{"formula": "Ag2F3", "sg": "Pnma", "xc": "r²SCAN", "E_f [eV/atom]": -1.3}
{"formula": "F7HfTb", "sg": "Imma, No. 74", "xc": "GGA-PBE", "remark": "4f levels left out", "theoretical smallest direct gap [eV]": 6.43}
{"formula": "CsKNaSb", "sg": "F-43m, No. 216", "xc": "r²SCAN", "density ρ [g/cm³]": 3.62, "cohesion energy [eV/atom]": 1.83}
{"formula": "O6Sr2WZn", "sg": "C2/m, No. 12", "xc": "the Bethe-Salpeter equation (on r2SCAN's bands)", "Eb^BSE (lowest singlet exciton) [eV]": 0.998, "energy offset ΔE of the lowest optically bright exciton from the lowest singlet state [meV]": 148, "total oscillator strength of the first bright excitonic transition [per nm³]": 0.15, "lowest bright exciton oscillator strength for optimally polarised light [per nm³]": 0.5, "energy of the lowest singlet exciton relative to the lowest triplet [meV]": 352.0}
{"formula": "Ag3Sb", "sg": "Pm-3m", "xc": "r²SCAN", "net spin moment [μB per atom]": 0.0}
{"formula": "Au6S2Te", "sg": "P42/nnm, No. 134", "xc": "HSEsol", "volume per atom [Å³ per atom]": 27}
{"formula": "Ga12PtSc4", "sg": "Im-3m, No. 229", "xc": "r²SCAN", "density ρ [g/cm³]": 6.95, "E_compound − E_competing phases [meV/atom]": 14, "cohesion energy [eV/atom]": 3.87, "DOS at EF [per eV per atom]": 0.20}
{"formula": "BeMoN2", "sg": "P63mc, No. 186", "xc": "r²SCAN", "density ρ [g/cm³]": 6.28, "E_compound − E_competing phases [meV/atom]": -78, "cohesion energy [eV/atom]": 5.67}
{"formula": "AlMoTi2", "sg": "P4/mmm, No. 123", "xc": "GGA-PBE", "theoretical bandgap energy [eV]": 0.0}
{"formula": "BiLi2Na", "sg": "P63/mmc, No. 194", "xc": "GGA-PBE", "net spin moment [μB per atom]": 0.0}
{"formula": "Co2MnS6", "sg": "Pnnm, No. 58", "xc": "GGA-PBE", "bulk modulus K [GPa]": 135}
{"formula": "β-AgCuS", "xc": "r²SCAN", "theoretical bandgap energy [eV]": 0.2, "experiment": "band gap 0.9 eV (room-temperature orthorhombic (beta), optical diffuse reflectance)"}